Simulation summary

We ran optB88-vdW on La3SbBiAs (C2/c) (at 0.5 GPa) and found that its density of states within about 0.4 eV of the Fermi level is 0.190 states/eV per atom.
When ordered AlP₀.₅Sb₀.₅ (C2/m) (in the Ga₂PSb lattice) is calculated with HSE12s (remark: without LO-TO splitting), the highest zone-center phonon is 304 cm⁻¹.
We ran HSE06 on LiCuGa₂Se₄ (I4̄) (+0.75% axial strain in the [110] direction) and found that its calculated smallest direct gap is 2.095 eV.
We ran TM on HgZn4Te5 (R3m) and found that its electron effective mass is 0.07 electron masses.
When VWSb₄ (Cm) is calculated with PET-OMAD-S (machine-learned potential), the shear modulus (Hill average) is 69.72 GPa, the Young's modulus (Hill average) is 172.8 GPa, the Poisson's ratio (Hill average) is 0.239, the longitudinal speed of sound in a polycrystal is 4.582 km/s, the transverse speed of sound in a polycrystal is 2.682 km/s and the elastic Debye temperature is 322.9 K.
Experimentally, RuSb2 (Pnnm) has a Debye temperature of 359 K (single crystal, calorimetric, specific heat). We ran r2SCAN on marcasite-type RuSb2 (Pnnm) and found that its shear modulus (Hill average) is 88.41 GPa, its Young's modulus (Hill average) is 215.2 GPa, its Poisson's ratio (Hill average) is 0.217, its longitudinal speed of sound in a polycrystal is 5.250 km/s, its transverse speed of sound in a polycrystal is 3.156 km/s and its elastic Debye temperature is 373.8 K.
We ran PBEsol on YSc₃GaN₅ (R3m) and found that its formation energy is -1.59 eV per atom.
When SiSSe (Ima2) (P = 6 GPa) is calculated with HSE06+D3, the lowest optical phonon at the zone centre (negative if imaginary) is 107.9 cm⁻¹.
We ran BLYP on Sr6Bi3I2Br (C2/m) and found that its volume is 43.9 Å³ per atom.
We ran PBEsol on TiW₂RuN₄ (P3̄m1) (remark: doubtful: the cell is unstable against strain in DFT) and found that its elastic constant C11 is 593.7 GPa, its elastic constant C12 is 229.7 GPa, its elastic constant C13 is 196.6 GPa, its elastic constant C33 is 677.5 GPa and its elastic constant C44 is -513.8 GPa.
We ran HSE12+SOC on Ag2InAlTe4 (I-4) and found that its calculated band gap is 1.51 eV.
When Mg3ZnO4 (R-3m) (-1.6% uniaxial strain along [1-100]) is calculated with r2SCAN, the volume is 9.3 Å³ per atom.